{"formula": "AgCu5", "sg": "P4/mmm", "case": "-1.5% uniaxial strain along [110]", "xc": "PET-OMAD-S (machine-learned potential)", "strain energy per atom [meV per atom]": 0.733, "uniaxial stress σ (positive in tension) [GPa]": -1.240}
{"formula": "CsSnGaCl6", "sg": "P312", "xc": "MACE-MPA-0+D3(BJ) (machine-learned potential)", "min. optical phonon freq. at Γ (imag. as negative) [cm^-1]": -42.42}
{"formula": "monoclinic MgBe₃H₄F₄", "sg": "C2, no. 5", "xc": "r²SCAN", "highest phonon frequency at q = 0 for the cell used in the calculation [cm^-1]": 2087}
{"formula": "monoclinic Ba₂CdIn₂O₆", "sg": "C2/m, no. 12", "xc": "HSE", "remark": "doubtful", "direction-averaged hole mass mh (harmonic mean) [mₑ]": 1.569}
{"formula": "MnS2", "sg": "R-3m", "xc": "TM", "remark": "doubtful: so small a gap may close between the k-points", "computed energy gap [eV]": 0.04, "expt.": "MnS2 (Pa-3): band gap 2.0 eV (approximate value quoted from Zhou et al.)"}
{"formula": "Ti2Cr", "sg": "Cmcm", "xc": "PET-MAD-S 1.6 (machine-learned potential)", "min. optical phonon freq. at Γ (imag. as negative) [cm^-1]": 126.1}
{"formula": "Nb3Au2", "sg": "I4/mmm", "case": "+1.2% biaxial strain in the (001) plane", "xc": "r²SCAN", "min. optical phonon freq. at Γ (imag. as negative) [cm^-1]": 90.34}
{"formula": "orthorhombic MoP₂", "sg": "Cmc2₁, no. 36", "case": "-2% equibiaxial strain in (100)", "xc": "GGA-PBEsol", "average volume per atom [Å^3/atom]": 14.0}
{"formula": "monoclinic BeCd₃Se₂Te₂", "sg": "C2, no. 5", "xc": "GGA-PBEsol", "average volume per atom [Å^3/atom]": 27.5}
{"formula": "cubic CsLiTeO₄", "sg": "F-43m, no. 216", "xc": "SevenNet-l3i5 (machine-learned potential)", "average volume per atom [Å^3/atom]": 23.8}
{"formula": "tetragonal YTi₂Rh₃", "sg": "P4/mmm, no. 123", "case": "constrained to the YHf₂Rh₃ lattice", "xc": "r²SCAN", "remark": "without LO-TO splitting", "highest optical phonon frequency at Γ [cm^-1]": 253}
{"formula": "In2Al2P3As", "sg": "P3m1", "case": "on the lattice of Ga2Al2P3As", "xc": "GGA-PBEsol", "static εr": 11.4}
{"formula": "orthorhombic Ba₂In₂O₅", "case": "-1.2% uniaxial deformation along [100]", "xc": "r2SCAN+D4", "⟨ε∞⟩": 4.155, "directionally averaged long-wavelength refractive index": 2.038}
{"formula": "orthorhombic ordered Cs₀.₂Rb₀.₈I₀.₂Cl₀.₈", "sg": "Imm2, no. 44", "xc": "GGA-PBEsol", "average volume per atom [Å^3/atom]": 39.0}
{"formula": "Ti2Au3", "sg": "C2/m", "xc": "MACE-MPA-0 (machine-learned potential)", "min. optical phonon freq. at Γ (imag. as negative) [cm^-1]": 73.70}
{"formula": "Li2SiS3", "sg": "Cmc21", "case": "at 4 GPa", "xc": "r2SCAN+D3(BJ)", "computed min. direct gap [eV]": 3.728}
{"formula": "rhombohedral AgNiTe₂", "sg": "R-3m, no. 166", "xc": "r²SCAN", "ρλ figure of merit for basal-plane transport [10⁻¹⁶ Ω m²]": 9.885, "ρλ figure of merit for c-axis transport [10⁻¹⁶ Ω m²]": 15.06}
{"formula": "tetragonal Zn₂SiO₄", "sg": "I-42d, no. 122", "xc": "AM05", "formation energy from the elements [eV per atom]": -2.00, "expt.": "Zn2SiO4 (R-3): formation enthalpy -1643 kJ/mol (298 K, Kubaschewski's thermochemical tables)"}
{"formula": "trigonal Ti₃Nb₃Al₂C₄", "sg": "P3m1, no. 156", "xc": "GGA-PBEsol", "elastic stiffness constant C33 [GPa]": 329.2, "elastic stiffness constant C44 [GPa]": 151.1, "Voigt-Reuss-Hill Poisson ratio ν_VRH": 0.215, "polycrystalline longitudinal sound velocity [km/s]": 8.082, "transverse wave speed cT in a polycrystalline solid [km/s]": 4.871, "Debye characteristic temperature from elastic data [K]": 686.8}
{"formula": "CoSb2-type IrN₂", "case": "+2.4% uniaxial deformation along [010]", "xc": "r²SCAN", "strain energy per atom [meV per atom]": 12.71, "uniaxial stress σ (positive in tension) [GPa]": 17.95}
{"formula": "trigonal La₂Cu", "sg": "P-3m1, no. 164", "xc": "GGA-PBEsol", "elastic stiffness constant C33 [GPa]": 64.51, "elastic stiffness constant C44 [GPa]": 19.73, "Drude plasma energy ħω_p along the c axis [eV]": 4.657, "ρλ figure of merit for c-axis transport [10⁻¹⁶ Ω m²]": 11.28, "Voigt-Reuss-Hill Poisson ratio ν_VRH": 0.327, "polycrystalline longitudinal sound velocity [km/s]": 2.684}
{"formula": "triclinic H₂AlBr₅", "sg": "P1, no. 1", "xc": "rev-vdW-DF2", "remark": "doubtful: it includes the strain energy of another functional's geometry", "formation energy from the elements [eV per atom]": -0.85}
{"formula": "rhombohedral YCuZnAl", "sg": "R3m, no. 160", "case": "constrained to the CaCuZnAl lattice", "xc": "r²SCAN", "ρph(300 K) in the ab plane [μΩ cm]": 21.34, "c-axis ρe-ph at 300 K [μΩ cm]": 49.37, "electron-phonon coupling constant λ": 0.532, "electron mean free path λ (300 K) [nm]": 6.470}
{"formula": "tetragonal La₃Zn₂Ga", "sg": "P4/mmm, no. 123", "xc": "r²SCAN", "DOS within ~0.2 eV of EF [states/eV per atom]": 1.030}
{"formula": "WZ AlAs", "case": "+2.4% uniaxial deformation along [0001]", "xc": "GGA-PBEsol", "min. optical phonon freq. at Γ (imag. as negative) [cm^-1]": 70.33, "κl,avg (300 K) [W/(m K)]": 59.23, "phonon thermal conductivity perpendicular to the c-axis at 300 K [W/(m K)]": 58.57, "lattice thermal conductivity parallel to c (300 K) [W/(m K)]": 60.55, "isotopically pure lattice thermal conductivity κ_pure at 300 K, averaged over x, y and z [W/(m K)]": 59.23, "expt.": "unstrained AlAs (F-43m): thermal conductivity 84 W/(m K) (bulk, approximate value); unstrained AlAs (zincblende, F-43m): thermal conductivity 91 W/(m K) (298 K)"}
{"formula": "Sr2BN2H", "sg": "R-3m", "xc": "HSE", "average volume per atom [Å^3/atom]": 18.7}
{"formula": "orthorhombic CsBrF₂", "sg": "Pnnm, no. 58", "case": "at a pressure of 8 GPa", "xc": "r²SCAN", "lattice parameter a [Å]": 4.350, "cell length b [Å]": 6.951, "c lattice constant [Å]": 5.230, "D_calc [g/cm3]": 5.268, "average nearest-neighbour interatomic distance [Å]": 2.163, "shortest F–neighbor distance in the first coordination shell [Å]": 1.960}
{"formula": "AgSnSb", "sg": "F-43m", "case": "+2.25% uniaxial strain along [001], other dimensions held", "xc": "vdW-DF2", "min. optical phonon freq. at Γ (imag. as negative) [cm^-1]": -38.79}
{"formula": "tetragonal AlN", "sg": "P4₂/mnm, no. 136", "case": "+1.5% uniaxial deformation along [110]", "xc": "GGA-PBEsol", "strain energy per atom [meV per atom]": 2.168, "uniaxial stress σ (positive in tension) [GPa]": 4.317}
{"formula": "orthorhombic Sc₄Nb₃Se", "sg": "Cmmm, no. 65", "xc": "r²SCAN", "DOS within ~0.2 eV of EF [states/eV per atom]": 0.946}
{"formula": "tetragonal ordered Cs₀.₅K₀.₅InPb", "sg": "P4mm, no. 99", "xc": "GGA-PBEsol", "average volume per atom [Å^3/atom]": 36.9}
{"formula": "tetragonal BaSrCa₂P₂O", "sg": "I4mm, no. 107", "case": "+1% uniaxial deformation along [001]", "xc": "GGA-PBEsol", "average volume per atom [Å^3/atom]": 24.1}